Calculated properties

With r²SCAN+U, we obtain for rhombohedral YCu₃CrTc₃O₁₂ (space group R-3) a cell volume per atom of 10 Å³ per atom. Calculations on MgAl2TiO6 (space group P21) with r²SCAN yield a cell volume per atom of 10 Å³ per atom. Calculations on monoclinic Zn₄As₂Se (space group C2) with r²SCAN+rVV10 yield a cell volume per atom of 21 Å³ per atom. With r²SCAN, we obtain for Al7C (space group P321) a cell volume per atom of 15 Å³ per atom. Calculations on monoclinic Ag₃ScO₃ (space group P2₁/m) with r²SCAN+rVV10 yield a cell volume per atom of 14 Å³ per atom. Calculations on monoclinic KGeSe₃ (space group Cc) with r²SCAN yield a cell volume per atom of 31 Å³ per atom. With r²SCAN+rVV10, we obtain for CuSnP (space group Cmcm) a cell volume per atom of 21 Å³ per atom. Calculations on tetragonal NiPdGe (space group P4/nmm) with r²SCAN yield a cell volume per atom of 13 Å³ per atom. With GGA-PBEsol, we obtain for cubic Ti₃NbCo₈Al₄ (space group Pm-3m) a cell volume per atom of 12 Å³ per atom. With r²SCAN+rVV10, we obtain for monoclinic Ag₅AlS₄ (space group Pc) a cell volume per atom of 20 Å³ per atom. With r²SCAN, we obtain for monoclinic Sr₈Ru₄WTeO₂₄ (space group C2/m) a cell volume per atom of 13 Å³ per atom. With r²SCAN, we obtain for orthorhombic GeTaO₄ (space group Cmcm) a cell volume per atom of 14 Å³ per atom. With r²SCAN, we obtain for monoclinic Ca₃YTe₄ (space group C2/m) a cell volume per atom of 31 Å³ per atom. Calculations on LuVO₃ perovskite with r²SCAN yield a cell volume per atom of 11 Å³ per atom. With r²SCAN+rVV10, we obtain for ZrMo2O7 (space group P21/c) a cell volume per atom of 12 Å³ per atom. Calculations on orthorhombic YMnB₂ (space group Pnma) with r²SCAN yield a cell volume per atom of 12 Å³ per atom. Calculations on SrSnNbN3 (space group Pbcn) with r²SCAN yield a cell volume per atom of 16 Å³ per atom. With r²SCAN, we obtain for monoclinic Cu₂PtZrO₅ (space group C2) a cell volume per atom of 14 Å³ per atom. Experimentally, GeS2 (I-42d) has a volume of 22.88 Å³/atom (diffraction). Calculations on GeS2 (space group C2) with HSE yield a cell volume per atom of 54 Å³ per atom. With r²SCAN+rVV10, we obtain for trigonal Rh(CO₂)(CO₃) (space group P3) a cell volume per atom of 13 Å³ per atom. Calculations on monoclinic Ba₂GeSiP₄ (space group P2₁/m) with r²SCAN yield a cell volume per atom of 25 Å³ per atom. Calculations on monoclinic Ta₄Ge (space group P2) with r²SCAN yield a cell volume per atom of 18 Å³ per atom. With r²SCAN, we obtain for monoclinic SrNb₂O₅ (space group P2₁) a cell volume per atom of 13 Å³ per atom. Measurements on LiI (Fm-3m) find a volume of 27.00 Å³/atom (diffraction). With r²SCAN, we obtain for hexagonal LiI (space group P6₃/mmc) a cell volume per atom of 27 Å³ per atom.